{"formula": "Zn₆SSe₄Te", "sg": "P3m1", "xc": "DFT (LDA)", "remark": "doubtful: it includes the strain energy of another functional's geometry", "formation enthalpy [eV per atom]": -0.60}
{"formula": "cesium lead triiodide", "sg": "P4/mbm", "xc": "PET-MAD-S 1.6 (machine-learned potential)", "formation enthalpy [eV per atom]": -1.34, "expt.": "CsPbI3 (Pnma): formation enthalpy = -538.9 kJ/mol (solution calorimetry in DMSO)"}
{"formula": "MgCd₂Hg₃Se₆", "sg": "P3m1", "xc": "DFT (r2SCAN)", "formation enthalpy [eV per atom]": -0.61}
{"formula": "Mn₃CuV₂O₉", "sg": "P3c1", "xc": "PBE+U", "formation enthalpy [eV per atom]": -2.04}
{"formula": "Ba3PtVO6", "sg": "R-3c", "xc": "PBE+U", "formation enthalpy [eV per atom]": -2.42}
{"formula": "TaWMo₂S₈", "sg": "Pmm2", "xc": "DFT (LDA)", "remark": "doubtful: it includes the strain energy of another functional's geometry", "formation enthalpy [eV per atom]": -1.10}
{"formula": "barium hafnium sulfide", "sg": "P6₃/mmc", "xc": "DFT-PBE", "formation enthalpy [eV per atom]": -1.81}
{"formula": "Hg₃Zn₃S₅Se", "sg": "P3m1", "xc": "MACE-MPA-0+D3(BJ) (machine-learned potential)", "formation enthalpy [eV per atom]": -0.48}